DFT results

compound	symmetry	case	lab value	method	volume [Å³/atom]
CdBa2Sb2	Cmc2_1	-	-	HSE06 hybrid DFT	38.4
NiPt2Ta	Pmmn	-	-	EAM (force field)	14.6
FeInMgCl6	P312	-	-	MACE-MPA-0 (machine-learned potential)	26.0
Ge2N2O	Cmc2_1	+1.5% uniaxial strain along [100]	unstrained Ge2N2O (Cmc21): volume = 13.68 Å³/atom (diffraction)	DFT (PBEsol)	14.1